Calculations on Ta3V2C5 (space group I4/mmm) with DFT-PBEsol yield a min. optical phonon freq. at Γ (imag. as negative) of 92.81 1/cm.
With DFT-PBEsol, we obtain for trigonal FeCoNi₃ (space group P3m1, No. 156) a formation energy from the elements of 0.01 eV atom⁻¹.
With DFT-PBEsol, we obtain for Co substituting for Cu in stannite Cu2ZnGeSe4 (space group I-42m) (1 in 8) an energy of substitution of 0.84 eV.
Calculations on tetragonal Cs₂SnCl₂I₂(100) (space group I4/mmm, No. 139) (8.3 Å thick film) with SevenNet-l3i5 (machine-learned potential) yield a surface energy per unit area of 0.10 J/m2.
With PBEsol+DMFT, we obtain for tetragonal ordered Sr₀.₅Ca₀.₅NbO₃ (space group I4̄2m, No. 121) a highest long-lived on-site d-electron moment in the paramagnetic (PM) phase of 0.201 Bohr magnetons, a maximum equal-time d-shell moment of 1.496 Bohr magnetons and a quasiparticle mass enhancement of 1.249.
Calculations on monoclinic PdNiSn (space group P2₁/m, No. 11) with DFT-r2SCAN yield a D(E) averaged from about 0.2 eV below to about 0.2 eV above EF of 0.374 states/eV per atom.
With DFT-PBEsol, we obtain for C_{N} in rhombohedral Hf₃AuN (space group R3̄m, No. 166) (substitution level 1/7) a D(E) averaged from about 0.4 eV below to about 0.4 eV above EF of 0.536 states/eV per atom.
Calculations on Sr2IrZn (space group R3m) with GAM yield a D(E) averaged from about 0.4 eV below to about 0.4 eV above EF of 0.592 states/eV per atom.
With DFT-HSE06, we obtain for hexagonal Ca₂Cu₃Ga(101̄0) (space group P6₃/mmc, No. 194) (13.8 Å thick film) a D(E) averaged from about 0.2 eV below to about 0.2 eV above EF of 0.357 states/eV per atom.
With DFT-HSE06, we obtain for the (001) surface of Ti5In6 (space group Immm) (19.8 Å film) an electron work function of 3.91 eV.
With r2SCAN+SOC, we obtain for orthorhombic Y₂NiGe₆(010) (space group Amm2, No. 38) (7.9 Å thick film) (remark: doubtful: it includes the strain energy of another functional's geometry) a surface energy per unit area of 1.06 J/m2.
Calculations on a (112̄0) thin film of RbBS₂ (roughly 8 angstroms thick) with TASK yield an electron affinity of 0.48 eV.
With SOGGA, we obtain for orthorhombic LaCoNiGa₅ (space group Imm2, No. 44) an average volume per atom of 16.3 Å³/atom.
Calculations on orthorhombic Si₄C₃Ge(010) (space group Pmn2₁, No. 31) (11.5 Å thick film) with r2SCAN+D3(BJ) yield a D(E) averaged from about 0.2 eV below to about 0.2 eV above EF of 0.224 states/eV per atom.
With DFT-r2SCAN, we obtain for tetragonal CaLaIr₄P₄ (space group P4/mmm, No. 123) a D(E) averaged from about 0.4 eV below to about 0.4 eV above EF of 0.457 states/eV per atom.
Calculations on Rh_{Ni}⁰ in hexagonal Hf₃Rh₃Ni₂B (space group P6̄2m, No. 189) (27-atom supercell, referenced to the pure elements) with r2SCAN+rVV10 yield a ΔEf of -0.12 eV.
With r2SCAN+rVV10, we obtain for the (110) surface of CoAgCu (space group C2/m) (10.1 Å film) a magnetic moment per atom of 0.64 μB/atom.
With DFT (LDA), we obtain for hexagonal Hf₃IrAu₂Al₃(101̄0) (space group P6̄2m, No. 189) (5.8 Å thick film) (remark: doubtful: it includes the strain energy of another functional's geometry) a surface energy per unit area of 2.38 J/m2.
With PET-MAD-S 1.6 (machine-learned potential), we obtain for monoclinic MgY₂Zn₂Cd₂ (space group C2/m, No. 12) a formation energy from the elements of -0.35 eV atom⁻¹.
With DFT-HSE06, we obtain for C substituting for Si (6-fold site) in Fe3Al2Si3 (space group P-1) (1 in 12) a theoretical widest gap in the density of states around EF of 1.061 eV and a theoretical energy gap between occupied and unoccupied states of 1.061 eV. In experiments on undoped Fe3Al2Si3 (P-1), the band gap is 0.18 eV (polycrystal, Arrhenius plot of resistivity).
Calculations on Ga_{Zn} (site 1 of 3) in monoclinic ordered Mg₀.₂₅Zn₀.₇₅S (space group Cm, No. 8) (substitution level 1/12) with DFT-PBEsol yield an energy of substitution of 1.48 eV.
With DFT-PBEsol, we obtain for monoclinic Zr₃Cu₄Al₂ (space group C2/m, No. 12) a D(E) averaged from about 0.2 eV below to about 0.2 eV above EF of 0.898 states/eV per atom.
With DFT-r2SCAN, we obtain for Ti_{Ga} (site 1 of 2) in monoclinic InGa₂Sb₃ (space group Cc, No. 9) (substitution level 1/12) a total magnetization of the cell of 1 Bohr magnetons and a maximum local spin moment of 0.942 Bohr magnetons.
With PET-OMat-S (machine-learned potential), we obtain for Au substituting for Pd (next to 2 Mn, 2 Ni and 8 Pd) in MnPd6Ni (space group P4/mmm) (1 in 24) an energy of substitution of -0.06 eV.
With DFT-HSE06, we obtain for tetragonal BaRh₂Zn₂(100) (space group I4/mmm, No. 139) (4.5 Å thick film) (remark: doubtful: it includes the strain energy of another functional's geometry) a surface energy per unit area of 0.91 J/m2.
With r2SCAN+SOC, we obtain for a neutral Rh-on-Pt antisite (4-fold site) in Ca2RhPt3Sn4 (space group P-4m2) (30-atom cell) a D(E) averaged from about 0.4 eV below to about 0.4 eV above EF of 0.411 states/eV per atom.
Calculations on La_{Ba} in tetragonal Ba₂TiRuO₆ (space group I4/mmm, No. 139) (substitution level 1/6) with DFT-HSE06 yield a D(E) averaged from about 0.4 eV below to about 0.4 eV above EF of 0.009 states/eV per atom, a total magnetization of the cell of 5 Bohr magnetons and a maximum local spin moment of 1.217 Bohr magnetons.
With DFT-PBEsol, we obtain for monoclinic Ca₂MnSbO₆ (space group P2₁/m, No. 11) (remark: not the ground state) a theoretical energy gap between occupied and unoccupied states of 0.115 eV.
Calculations on rhombohedral Cu₃TaSSe₃ (space group R3m, No. 160) with BEEF-vdW yield a conduction-band effective mass of 1.18 mₑ.
Calculations on Vac_{I}⁰ (next to 6 Cs) in tetragonal Cs₃MnI₅ (space group I4/mcm, No. 140) (supercell size: 36 atoms) with DFT-HSE06 yield a theoretical widest gap in the density of states around EF of 4.059 eV, a total magnetization of the cell of 21 Bohr magnetons and a maximum local spin moment of 4.528 Bohr magnetons.
Calculations on trigonal Zr₂Ni₄ZnAl (space group P3̄m1, No. 164) with DFT-PBEsol yield a D(E) averaged from about 0.2 eV below to about 0.2 eV above EF of 0.700 states/eV per atom, a shear modulus (VRH average) of 59.89 GPa, a Hill-averaged Young's modulus of 159.9 GPa, an elastic constant C11 of 248.8 GPa, an elastic constant C12 of 129.5 GPa and an elastic constant C13 of 113.0 GPa.
With DFT-PBEsol, we obtain for Hf2ZrN2 (space group R3m) a D(E) averaged from about 0.4 eV below to about 0.4 eV above EF of 0.455 states/eV per atom.